| compound | symmetry | system | method | volume [Å³/atom] | expt. |
|---|---|---|---|---|---|
| wurtzite CdS | P63mc | -1.6% uniaxial strain along [11-20] | PBEsol | 25 | unstrained CdS (P63mc): volume 25.12 Å³/atom (diffraction) |
| monoclinic MnCoB$_{2}$ | P2$_{1}$/m | - | MACE-MPA-0 (machine-learned potential) | 8 | - |
| triclinic CaB$_{2}$VO$_{6}$ | P-1 | - | PBE+U | 11 | - |
| hexagonal NiCuAl$_{6}$ | P-6m2 | - | MACE-MPA-0 (machine-learned potential) | 15 | - |
| Pb2BiTaO6 | R-3 | +2% uniaxial strain along [11-20] | MACE-MPA-0 (machine-learned potential) | 16 | - |
| Ta5TiC3Si3 | Cm | - | PBEsol | 14 | - |
| MgZnO2 | R-3m | -1.5% biaxial strain in the (0001) plane | rigid-ion Morse (force field) | 9 | - |
| trigonal In$_{3}$GaSe$_{3}$S | P3m1 | (0001)-plane biaxial strain: +1% | SevenNet-l3i5+D3(BJ) (machine-learned potential) | 28 | - |
| half-Heusler TiNiSn | F-43m | - | PBE | 18 | volume 17.44 Å³/atom (diffraction) |
| rhombohedral GeBi$_{2}$Te$_{4}$ | R3m | - | rVV10 | 34 | GeBi2Te4 (R-3m): volume 29.61 Å³/atom (diffraction) |
| ScAlO$_{3}$ perovskite | Pnma | +3% [001] uniaxial strain | MACE-MPA-0 (machine-learned potential) | 10 | unstrained ScAlO3 (Pnma): volume 9.30 Å³/atom (293 K, diffraction) |
| Hf2Mo3C5 | R-3m | +1% biaxial strain in the (0001) plane | PET-MAD-S 1.6 (machine-learned potential) | 11 | - |